| Formula | Symmetry | Case | Functional | Remark | Result | experimental value |
|---|---|---|---|---|---|---|
| chalcopyrite cadmium germanium diarsenide | - | Ru<sub>Cd</sub>, substitution level 1/10 | hybrid DFT (HSE06) | - | computed largest spacing between adjacent energy levels near the Fermi level 0.497 eV; computed E<sub>gap</sub> (HOMO-LUMO) 0.000 eV | undoped CdGeAs2 (I-42d): band gap = 0.53 eV |
| Sn<sub>2</sub>Si<sub>4</sub>C<sub>5</sub>Ge | P2 | - | hybrid DFT (HSE06) | - | computed largest spacing between adjacent energy levels near the Fermi level 0.942 eV; computed E<sub>gap</sub> (HOMO-LUMO) 0.942 eV | - |
| ZnBe<sub>3</sub>Te<sub>4</sub> | P-43m | B<sub>Be</sub>, 8.33% B doping | DFT (PBEsol) | doubtful: the moment doesn't fit the electron count, so bands are partly filled on this k-mesh | computed largest spacing between adjacent energy levels near the Fermi level 1.431 eV; computed E<sub>gap</sub> (HOMO-LUMO) 0.000 eV | - |
| ordered Mg<sub>0.25</sub>Cd<sub>0.25</sub>Zn<sub>0.5</sub>Te | P3m1 | Bi<sub>Te</sub> (next to 4 Zn), substitution level 1/16 | WC | doubtful: the moment doesn't fit the electron count, so bands are partly filled on this k-mesh | computed largest spacing between adjacent energy levels near the Fermi level 0.836 eV; computed E<sub>gap</sub> (HOMO-LUMO) 0.000 eV | - |
| MnAt<sub>2</sub> | C2/m | Li<sub>i</sub> (q = 0), 36-atom supercell | optB88-vdW | - | computed largest spacing between adjacent energy levels near the Fermi level 0.983 eV; computed E<sub>gap</sub> (HOMO-LUMO) 0.000 eV | - |
| BaSrGeSe4 | P21/m | Bi substituting for Ge, 1 in 4 | hybrid DFT (HSE06) | - | computed largest spacing between adjacent energy levels near the Fermi level 1.227 eV; computed E<sub>gap</sub> (HOMO-LUMO) 0.670 eV; net μ<sub>spin</sub> per cell 1 μ_B; highest spin magnetic moment among all atomic sites 0.214 μ_B | - |
| scheelite scandium orthovanadate | - | Li<sub>V</sub>, substitution level 1/10 | WC | doubtful | computed largest spacing between adjacent energy levels near the Fermi level 1.688 eV | undoped ScVO4 (I41/amd): optical gap = 3.49 eV (77 K, lowest band of the luminescence excitation spectrum) |
| K2Li2RhO4 | C2/m | Na substituting for Li, 25% Na | hybrid DFT (HSE06) | doubtful | computed largest spacing between adjacent energy levels near the Fermi level 1.647 eV | - |
| Al<sub>4</sub>InYN<sub>6</sub> | Cm | Sc<sub>Al</sub> (site 1 of 2), substitution level 1/12 | DD-RSH-CAM+SOC | - | computed largest spacing between adjacent energy levels near the Fermi level 4.052 eV; computed E<sub>gap</sub> (HOMO-LUMO) 4.052 eV | - |
| hexagonal cadmium(II) telluride | - | Co<sub>Cd</sub>, substitution level 1/18 | hybrid DFT (HSE06) | doubtful: the step to a band edge, which was taken from another method's bands, may not hold here | computed largest spacing between adjacent energy levels near the Fermi level 1.522 eV; computed E<sub>gap</sub> (HOMO-LUMO) 1.522 eV | CdTe (P63mc): band gap = 1.47 eV (film, UV-Vis absorption) |
| TiSn4S10 | P-3m1 | - | DFT (LDA) | - | computed largest spacing between adjacent energy levels near the Fermi level 0.432 eV; computed E<sub>gap</sub> (HOMO-LUMO) 0.432 eV | - |
| Ba<sub>3</sub>As<sub>2</sub>O<sub>8</sub> | R-3m | - | DFT (r2SCAN) | - | computed largest spacing between adjacent energy levels near the Fermi level 5.049 eV; computed E<sub>gap</sub> (HOMO-LUMO) 5.049 eV | - |
| AgKSe | P4/nmm | Au<sub>Ag</sub>, substitution level 1/8 | HSEsol | doubtful | computed largest spacing between adjacent energy levels near the Fermi level 1.544 eV; computed E<sub>gap</sub> (HOMO-LUMO) 1.544 eV | - |
| Zn<sub>4</sub>Mg<sub>2</sub>S<sub>3</sub>Se<sub>3</sub> | Pm | - | AM05 | - | computed largest spacing between adjacent energy levels near the Fermi level 1.832 eV; computed E<sub>gap</sub> (HOMO-LUMO) 1.832 eV | - |
| spinel magnesium orthogermanate | - | Cd<sub>Mg</sub>, substitution level 1/16 | hybrid DFT (HSE06) | - | computed largest spacing between adjacent energy levels near the Fermi level 4.674 eV; computed E<sub>gap</sub> (HOMO-LUMO) 4.674 eV | Mg2GeO4 (spinel, Fd-3m): optical gap = 5.1 eV (film, spectroscopic ellipsometry) |
| RuLaBa<sub>2</sub>O<sub>6</sub> | R-3 | - | hybrid DFT (HSE06) | not the ground state | computed largest spacing between adjacent energy levels near the Fermi level 2.255 eV; computed E<sub>gap</sub> (HOMO-LUMO) 2.255 eV; highest spin magnetic moment among all atomic sites 1.902 μ_B | RuLaBa2O6 (P-1): ordered moment = 1.96 μB (powder, for Ru, neutron diffraction) |
| ordered Mg<sub>0.5</sub>Cd<sub>0.5</sub>Se<sub>0.5</sub>Te<sub>0.5</sub> | R3m | Bi<sub>Cd</sub>, substitution level 1/16 | hybrid DFT (HSE06) | doubtful: the k-mesh, or the interpolation on it, may be too coarse | computed largest spacing between adjacent energy levels near the Fermi level 1.683 eV; net μ<sub>spin</sub> per cell 1 μ_B; highest spin magnetic moment among all atomic sites 0.008 μ_B | - |
| SnZnLi<sub>2</sub>Se<sub>4</sub> | Pc | Ag<sub>Li</sub> (site 1 of 2), substitution level 1/8 | DFT (PBEsol) | - | computed largest spacing between adjacent energy levels near the Fermi level 1.275 eV; computed E<sub>gap</sub> (HOMO-LUMO) 1.275 eV | undoped SnZnLi2Se4 (monoclinic, Pc): band gap = 1.87 eV |
| VSr<sub>3</sub>Si<sub>2</sub>O<sub>8</sub> | P-3m1 | v<sub>Si</sub> (q = 0), 42-atom supercell | r2SCAN+D3(BJ)-ATM | - | computed largest spacing between adjacent energy levels near the Fermi level 0.819 eV; computed E<sub>gap</sub> (HOMO-LUMO) 0.117 eV | - |
| TaZrAlO<sub>6</sub> | P4<sub>2</sub>nm | O<sub>i</sub> (q = 0), 36-atom supercell | HSEsol | - | computed largest spacing between adjacent energy levels near the Fermi level 4.684 eV; computed E<sub>gap</sub> (HOMO-LUMO) 4.684 eV | - |
| MgHgZnSe3 | P3m1 | Tl substituting for Hg, 1 in 4 | DD-RSH-CAM | doubtful | computed largest spacing between adjacent energy levels near the Fermi level 0.586 eV; net μ<sub>spin</sub> per cell 0.500 μ_B; highest spin magnetic moment among all atomic sites 0.128 μ_B | - |
| ZrCaSi<sub>2</sub>O<sub>7</sub> | C2 | - | vdW-DF3-opt2 | - | computed largest spacing between adjacent energy levels near the Fermi level 4.805 eV; computed E<sub>gap</sub> (HOMO-LUMO) 4.805 eV | - |
| ZrLa<sub>2</sub>CaO<sub>6</sub> | P2<sub>1</sub>/c | F<sub>O</sub> (site 3 of 3), substitution level 1/24 | DFT (r2SCAN) | - | computed largest spacing between adjacent energy levels near the Fermi level 4.313 eV; computed E<sub>gap</sub> (HOMO-LUMO) 0.461 eV | - |
| Rb2PdCl4F2 | C2/m | substitutional potassium impurity at the rubidium site, 1/8 substitution | hybrid DFT (HSE06) | - | computed largest spacing between adjacent energy levels near the Fermi level 2.646 eV; computed E<sub>gap</sub> (HOMO-LUMO) 2.646 eV | - |
| In2Al6AsSb7 | P3m1 | Ge substituting for In (next to 3 As and 1 Sb), 1 in 6 | DFT (LDA) | - | computed largest spacing between adjacent energy levels near the Fermi level 0.242 eV; computed E<sub>gap</sub> (HOMO-LUMO) 0.000 eV | - |
| Ca2NiTe4O10Cl2 | P-1 | - | hybrid DFT (HSE06) | - | computed largest spacing between adjacent energy levels near the Fermi level 4.139 eV; computed E<sub>gap</sub> (HOMO-LUMO) 4.139 eV; highest spin magnetic moment among all atomic sites 1.699 μ_B | - |
| tellurium(VI) oxide | R-3c | In<sub>Te</sub>, substitution level 1/8 | hybrid DFT (HSE06) | - | computed largest spacing between adjacent energy levels near the Fermi level 1.740 eV; computed E<sub>gap</sub> (HOMO-LUMO) 0.249 eV; net μ<sub>spin</sub> per cell 3 μ_B; highest spin magnetic moment among all atomic sites 0.371 μ_B | undoped TeO3 (VF3-type rhombohedral (phase I, beta-TeO3), R-3c): band gap = 3.25 eV (powder) |
| zircon-type LuVO4 | I41/amd | Fe substituting for V, 1 in 6 | BLYP | - | computed largest spacing between adjacent energy levels near the Fermi level 0.597 eV; computed E<sub>gap</sub> (HOMO-LUMO) 0.597 eV | LuVO4 (I41/amd): optical gap = 3.76 eV (at an unstated temperature, by optical absorption, on a single crystal) |
| ZrGe2N4 | R3m | Fe substituting for Ge (3-fold site), 1 in 8 | DFT (r2SCAN) | - | computed largest spacing between adjacent energy levels near the Fermi level 0.734 eV; computed E<sub>gap</sub> (HOMO-LUMO) 0.000 eV | - |
| orthorhombic silicon(IV) sulfide | Ibam | Cu<sub>Si</sub>, substitution level 1/12 | r2SCANh | - | computed largest spacing between adjacent energy levels near the Fermi level 2.667 eV; net μ<sub>spin</sub> per cell 1 μ_B; highest spin magnetic moment among all atomic sites 0.183 μ_B | - |
| FrSbO<sub>3</sub> | P-1 | V<sub>Sb</sub> (q = 0), 30-atom supercell | RS-DDH | - | computed largest spacing between adjacent energy levels near the Fermi level 3.109 eV; computed E<sub>gap</sub> (HOMO-LUMO) 3.109 eV; net μ<sub>spin</sub> per cell 5 μ_B; highest spin magnetic moment among all atomic sites 0.843 μ_B | - |
| YBa<sub>2</sub>B<sub>2</sub>O<sub>6</sub>Cl | P2<sub>1</sub>/m | - | evGW@r2SCAN | - | computed largest spacing between adjacent energy levels near the Fermi level 6.662 eV; computed E<sub>gap</sub> (HOMO-LUMO) 6.662 eV | - |